At the hybrid DFT (HSE06) level, Cs2PbF6 [P-3m1] shows a theoretical minimum direct band gap of 5.94 eV, a density of 5.20 g/cc and a decomposition energy (negative if stable) of -57 meV/atom.
According to r2SCAN, from the optical spectrum, Li12Zn3Al3Sn2 [#160] has a free-carrier plasma energy of 5.05 eV.
According to a learned potential, quasi-harmonic to first order, on a structure that the potential relaxed and DFT didn't, Zr5Pb3P [#193] has an αc (300 K, MLIP) of 12.4 ppm/°C.
According to DFT (r2SCAN), Na5As2H [#160] has a density of 2.48 g/cc, a decomposition energy (negative if stable) of 26 meV/atom and a cohesive energy of 2.15 eV atom⁻¹.
According to r2SCAN, averaged at 300 K, LiGaO2 [#122] has an average hole effective mass of 2.28 mₑ.
At the DFT (r2SCAN) level, GaAl2N3 [#156] shows a density of 4.27 g/cc, a decomposition energy (negative if stable) of 19 meV/atom and a cohesive energy of 5.35 eV atom⁻¹.
According to DFT (r2SCAN), KAuS2 [P4/mbm] has a high-frequency dielectric constant of 5.98, a min. optical phonon freq. (Γ point) of 24 cm-1 and a wavenumber of the highest vibrational mode at the Brillouin zone center with TO–LO splitting of 357 cm-1.
At the DFT (r2SCAN) level, BaSb2O6 [P-31m] shows a formation energy from the elements of -2.08 eV atom⁻¹.
At the r2SCAN+rVV10 level, La3TiSb5 [#193] shows an intraband plasma frequency maximised over crystal directions of 4.53 eV and a difference between the maximum and minimum plasma frequencies of 2.57 eV.
Experimentally, AlBr3 (P21/c) has a volume of 34.16 Å³/atom (293 K, diffraction). According to r2SCAN+rVV10, AlBr3 [#12] has a volume of 26.9 Å³ per atom.
At the DFT-PBEsol level, HfCu2Si2 [#139] shows a line resistivity at 8 nm linewidth and 300 K (square cross-section) of 50.6 uOhm cm.
According to r2SCAN+rVV10, Na2ZnSiTe4 [#5] has a net magnetization of 0.00 Bohr magnetons per atom.